Computed values

Task: estimate the vdW-DF-C09 result for ordered Sn0.5Si0.5O2 (C2) (uniaxial strain ∥ [010]: +1.5%, transverse dimensions constant).
Answer: theoretical smallest direct gap 2.968 eV

Task: estimate the HSE06@PBE result for CuAu-ordered Ga0.5Al0.5N (uniaxial strain ε = -3% along [001]).
Answer: theoretical smallest direct gap 4.065 eV

Q: What does HSE06@PBE give for InGa2As3 (Imm2) (P = 1 GPa)?
A: The theoretical smallest direct gap is 0.905 eV.

Task: estimate the HSEsol result for YSc2InN4 (I4/mmm).
Answer: theoretical smallest direct gap 1.707 eV

Q: What does HSE06@PBE give for Ba2ZrSnO6 (P4/mmm) (biaxially strained by +2.4% in the (110) plane, cell otherwise fixed)?
A: The theoretical smallest direct gap is 4.850 eV.
Experiment gives unstrained BaZr0.5Sn0.5O3 (alloy, Pm-3m) a band gap of 4.2 eV (UV-vis diffuse reflectance at room temperature).

Task: estimate the PBE result for TiSiC2 (P3m1) (uniaxial strain ε = +3% along [1-100]).
Answer: theoretical smallest direct gap 1.199 eV

Task: estimate the GW (G0W0@PBEsol) result for NiSi3P4 (I-42m) (P = 6 GPa).
Answer: theoretical smallest direct gap 0.826 eV

Task: estimate the GW (G0W0@PBE) result for Tl3TaSe4 (I-43m) (on the lattice of Tl3VSe4).
Answer: theoretical smallest direct gap 2.470 eV